Ge1 Si11 [#115] by DFT (PBEsol) → enthalpy of formation 0.00 eV per atom
Ag2 Cu1 Zr1 [#139] by MS2 → mean density of states in a window of roughly ±0.2 eV centred on EF 0.619 states/eV per atom, average Fermi velocity 3.864 10⁵ m/s
Zr2Se3Te [P3m1] by rVV10 (remark: without LO-TO splitting) → highest phonon wavenumber at q = 0 (without LO–TO splitting) 239 cm-1
As2 Ge2 Nb1 Ti1 [#99] by r2SCAN meta-GGA (remark: without LO-TO splitting) → highest phonon wavenumber at q = 0 (without LO–TO splitting) 292 cm-1
CaMgSi [P63mc] by DFT (PBEsol) → density 2.308 g/cc, mean NN distance 2.817 Å, a 4.593 Å, lattice parameter c 7.285 Å, ⟨dNN⟩ (Si site, 10-fold coordination) 3.059 Å
Sc4As3S [Cmmm], -1% biaxial strain in the (001) plane by HSE06 hybrid DFT → computed energy band gap 0.00 eV
ordered Ga0.4Al0.6P0.2Sb0.8 [#160] by PET-OMat-S (machine-learned potential) → average volume per atom 28.1 Å³/atom
Cd1 In1 Ir4 Si2 Sr4 [#107] by r2SCAN meta-GGA (remark: without LO-TO splitting) → highest phonon wavenumber at q = 0 (without LO–TO splitting) 383 cm-1
Cu1 S1 Sb1 [#12], 3 GPa by DFT (PBEsol) (remark: without LO-TO splitting) → highest phonon wavenumber at q = 0 (without LO–TO splitting) 268 cm-1
Ca1 In1 Zn1 [#12] by r2SCAN meta-GGA → ⟨dNN⟩ (In site, 4-fold coordination) 2.851 Å
Ga1 In1 Ni1 Zr6 [#174] by HSE06 hybrid DFT → mean density of states in a window of roughly ±0.4 eV centred on EF 0.851 states/eV per atom, shear modulus (VRH average) 59.86 GPa, isotropic Young's modulus in the Voigt–Reuss–Hill (VRH) scheme 152.7 GPa, frequency of the highest optical mode at Γ in the computed cell 218.7 cm-1, mixing enthalpy with respect to P-62m Zr6NiIn2 and P-62m Zr6NiGa2 -0.767 meV per atom, polycrystalline Poisson's ratio ν (Hill average) 0.275
InMnVBr6 [P312] by HSE06 hybrid DFT → mean density of states in a window of roughly ±0.2 eV centred on EF 0.041 states/eV per atom, spin polarisation near the Fermi level -51.27 %, maximum spin magnetic moment on a single atom 4.626 Bohr magnetons
Al2B4As3Sb3 [P3m1] by r2SCAN meta-GGA → electron effective mass m* 0.17 m0
ordered W2Si0.25Ge0.75 [#89] by HSE06 hybrid DFT → C33 407.1 GPa, C44 128.3 GPa, polycrystalline Poisson's ratio ν (Hill average) 0.350, longitudinal acoustic velocity (polycrystalline average) 5.072 km/s, S-wave velocity of the polycrystalline material 2.439 km/s, θD from the mean sound velocity 331.4 K
Ba2SnPbO6 [C2/m] by vdW-DF-cx → enthalpy of formation -2.19 eV per atom
Hf3Zr [Pmm2] by optB88-vdW → average volume per atom 22.4 Å³/atom
ZnCd2Al3Bi3Te3 [Cm] by HSE12 → computed energy band gap 0.94 eV
ordered KMgP0.5Sb0.5 [#99] by GW (G0W0 from r2SCAN) → computed energy band gap 2.27 eV
ordered NiMo0.5W0.5Ge2Si2 [#21] by r2SCAN meta-GGA → density 7.913 g/cc, mean NN distance 2.578 Å, a 8.096 Å, lattice constant b 9.303 Å, lattice parameter c 4.458 Å, ⟨dNN⟩ (Ni site, 14-fold coordination) 2.826 Å
ordered Zr0.5Ti0.5B2 [#191], superlattice period 1 + 1 by N12 → ρ0 × λ (∥ c) 31.58 10⁻¹⁶ Ω m²
Ag1 Au1 La4 Mg6 [#42] by BEEF-vdW → enthalpy of formation -0.23 eV per atom
ordered ZnS0.4Se0.2Te0.4 [#8] by TASK → electron effective mass m* 0.18 m0
Cl4 In2 Se1 [#139] by DFT (PBEsol) → enthalpy of formation -0.58 eV per atom
rhombohedral Sb [#166] by r2SCAN meta-GGA → average volume per atom 31.7 Å³/atom; vs experiment: volume 29.96 Å³/atom (4 K, diffraction)
N3 Rb1 [#166] by mBJ (remark: doubtful) → hole eff. mass (directional harmonic avg.) 3.876 m0
Ba2SrIn2As4 [C2/m] by DFT (PBEsol) → shear modulus (VRH average) 20.53 GPa, isotropic Young's modulus in the Voigt–Reuss–Hill (VRH) scheme 52.70 GPa, polycrystalline Poisson's ratio ν (Hill average) 0.284, longitudinal acoustic velocity (polycrystalline average) 3.469 km/s, S-wave velocity of the polycrystalline material 1.907 km/s, θD from the mean sound velocity 205.6 K
B11 TiAu [#129] by DFT (PBEsol) → enthalpy of formation -0.47 eV per atom
Mg3 Sc1 Y2 [#123] by PET-OMAD-S (machine-learned potential) → incompressibility 43 GPa
Ca1 F1 H1 O1 [#160], (0001) biaxial strain, ε = -0.8% by r2SCAN+D4 → softest optical mode frequency at q = 0 (negative if unstable) 250.7 cm-1, one-third of the trace of the high-frequency dielectric tensor 2.189, n_avg (long-wavelength limit, mean over directions) 1.480
P2 Sc1 Ti1 [#166] by r2SCAN meta-GGA (remark: without LO-TO splitting) → highest phonon wavenumber at q = 0 (without LO–TO splitting) 362 cm-1
Co1 N1 [#216], uniaxial strain ∥ [110]: -4.5%, transverse dimensions constant by TM → mean density of states in a window of roughly ±0.2 eV centred on EF 0.702 states/eV per atom, average Fermi velocity 4.924 10⁵ m/s, total energy per atom referenced to zero strain 21.12 meV per atom, uniaxial stress (tension positive) -16.11 GPa
In1 Rb1 S4 Y2 [#187], (11-20) biaxial strain, ε = +1% by DFT (PBEsol) → softest optical mode frequency at q = 0 (negative if unstable) 39.67 cm-1, one-third of the trace of the high-frequency dielectric tensor 6.487, n_avg (long-wavelength limit, mean over directions) 2.547